In3Te2S (P-3m1), -0.75% biaxial strain in the (0001) plane / r2SCAN meta-GGA / volume 27 Å³ per atom
δ-Ni$_3$Ta, uniaxially strained by -1.2% along [010] / EAM (force field) / volume 12 Å³ per atom [experimental value: unstrained Ni3Ta (Pmmn): volume 12.34 Å³/atom (diffraction)]
GeHfO$_4$ (P-4m2, no. 115) / DFT (PBE) / volume 11 Å³ per atom [experimental value: GeHfO4 (I41/a): volume 10.34 Å³/atom (diffraction)]
In3GaAl2N6 (P3m1), -2% uniaxial strain along [0001] / DFT (PBEsol) / volume 13 Å³ per atom
BSc$_3$Sn (Pm-3m, no. 221), uniaxially strained by +1% along [111] / DFT-LDA / volume 19 Å³ per atom [experimental value: unstrained BSc3Sn (Pm-3m): volume 19.10 Å³/atom (diffraction)]
IrPtSi$_2$ (P2$_1$/m, no. 11), (100) biaxial strain, ε = +1.5% / DFT (PBEsol) / volume 15 Å³ per atom
CoZnTe2 (P3m1), +1.5% biaxial strain in the (11-20) plane / DFT (PBEsol) / volume 26 Å³ per atom
HfN$_4$Nb$_2$Ta (R-3m, no. 166) / MACE-MPA-0 (machine-learned potential) / volume 11 Å³ per atom